BaLaSn2O6 (R32), at 3 GPa / BLYP / density of states within about 0.2 eV of the Fermi level 0.106 states/eV per atom
trigonal Au2Ge2Te5 (No. 164) / LDA (VWN) (remark: doubtful) / density of states within about 0.2 eV of the Fermi level 0.435 states/eV per atom
LiCu2 (P6/mmm) / PBEsol / density of states within about 0.2 eV of the Fermi level 0.279 states/eV per atom / mean Fermi velocity 9.917 10⁵ m/s / Drude plasma energy (mean over directions) 7.775 eV / Drude plasma energy (in the basal plane) 7.367 eV / Drude plasma energy (along c) 8.534 eV / resistivity times mean free path, ρλ (mean over directions) 8.220 10⁻¹⁶ Ω m²
trigonal MgO2Sn (No. 156), fixed MgZnO2 cell / LDA / density of states within about 0.2 eV of the Fermi level 0.122 states/eV per atom
rock salt HfN (No. 225) / PBE / density of states within about 0.2 eV of the Fermi level 0.302 states/eV per atom / mean Fermi velocity 10.99 10⁵ m/s / shear modulus (Hill average) 162.6 GPa / Young's modulus (Hill average) 406.2 GPa / elastic constant C11 584.9 GPa / elastic constant C12 112.2 GPa [measured: shear modulus 202 GPa (cubic), Young's modulus 411 GPa (rock salt), C11 679 GPa (295 K, neutron scattering), C12 119 GPa (295 K, neutron scattering)]
tetragonal CsMn2P2 (No. 139), +1.6% biaxial strain parallel to (001), zero out-of-plane strain / PBEsol / density of states within about 0.2 eV of the Fermi level 0.685 states/eV per atom / spin polarisation near the Fermi level -69.80 % / largest spin moment on one atom 1.751 μB / energy relative to the unstrained cell 4.355 meV/atom / mean in-plane stress, positive in tension 2.184 GPa [measured: CsMn2P2 (I4/mmm): ordered moment 2.94 μB (for Mn, at 3.5 K, by neutron diffraction, on a powder)]
orthorhombic CrMnO4 (No. 65), at 10 gigapascals / PBEsol / density of states within about 0.2 eV of the Fermi level 0.366 states/eV per atom / spin polarisation near the Fermi level -65.45 % / largest spin moment on one atom 2.342 μB
hexagonal Co3Pd (No. 187) / r2SCAN / density of states within about 0.2 eV of the Fermi level 0.782 states/eV per atom / mean Fermi velocity 3.624 10⁵ m/s / spin polarisation near the Fermi level -66.18 % / largest spin moment on one atom 1.931 μB